WZ AlAs / PBE / bulk modulus 67 GPa; vs experimental value: AlAs (zincblende, F-43m): bulk modulus 77 GPa
As2GaIn2N (#44) / revPBE / density of states within about 0.2 eV of the Fermi level 0.100 states/eV per atom
AgOSY (#119) / PBEsol / computed band gap 0.00 eV
Cl4PbSn, two-dimensional crystal, +2% uniaxial strain along the shortest lattice vector / HSE06@PBE (remark: doubtful: the step to a band edge, which was taken from another method's bands, may not hold here) / computed band gap 3.29 eV
BaMgS2O7 (Ama2) / PBE / volume 13.4 Å³ per atom
BaO6PbTi2 (#25), -3% biaxial strain parallel to (100) / AM05 (remark: doubtful: it relaxed to a cell whose proportions differ from the given one's by over 8%) / volume 12.4 Å³ per atom
CrMoN2 (#166) / SevenNet-0 (machine-learned potential) (remark: not the ground state) / bulk modulus 200 GPa
LiO4PZn (#62) / PBE (remark: doubtful) / hole mass (harmonic mean over directions) 2.132 m_e
C2NbV (#227) / LDA (remark: doubtful: it includes the strain energy of another functional's geometry) / energy relative to the R-3m order 1.050 meV/atom
Br4InLi (#156) / LDA / volume 23.8 Å³ per atom
AuSb2Sn2 (#41), +2% biaxial strain parallel to (001) / r2SCAN (remark: doubtful: it relaxed to a cell whose proportions differ from the given one's by over 8%) / volume 27.9 Å³ per atom
cubic NTa / LDA / volume 10.3 Å³ per atom; vs experimental value: NTa (P6/mmm): volume 11.28 Å³/atom (diffraction)
ScCu3Se3 (R-3), at 15 GPa / r2SCAN / change in volume -14.01 %
β-O2Pt, +2.4% biaxial strain parallel to (001) / PET-OMat-S (machine-learned potential) / volume 11.4 Å³ per atom
Ni5Al3 (Cmmm), -3% biaxial strain in the (001) plane, other dimensions held / LDA / energy relative to the unstrained cell 30.83 meV/atom / mean in-plane stress, positive in tension -16.38 GPa
Hg (#191) / SCAN / computed band gap 0.00 eV; vs experimental value: Hg (solid, R-3m): band gap 0 eV (a metal, no gap)
N2SnTi4Zn (#187) / optB86b-vdW / volume 13.6 Å³ per atom
Al3Mg (#65), +1.5% biaxial strain parallel to (001) / PBEsol / density of states within about 0.2 eV of the Fermi level 0.404 states/eV per atom / mean in-plane stress, positive in tension 1.429 GPa
CaFeO6PbSr (#216) / MS2 / magnetic moment 0.34 μB per atom
O2Sn (#154) / GW (G₀W₀@PBE) / computed band gap 3.21 eV; vs experimental value: O2Sn (tetragonal): band gap 3.6 eV (bulk value)
TiSiO4 (F-43m) / r²SCAN+D3(BJ)-ATM / electron effective mass 3.77 electron masses
SeTi (#194), -2.4% biaxial strain parallel to (0001) / SevenNet-l3i5 (machine-learned potential) / lowest optical phonon at the zone centre (negative if imaginary) 152.7 cm⁻¹
YCr6Ge6 (P6/mmm) / PBEsol / density of states within about 0.4 eV of the Fermi level 0.803 states/eV per atom
YSc3Ga2N6 (P3m1) / PBEsol (remark: doubtful: the gap is so narrow that the bands may be inverted) / electron effective mass 0.26 electron masses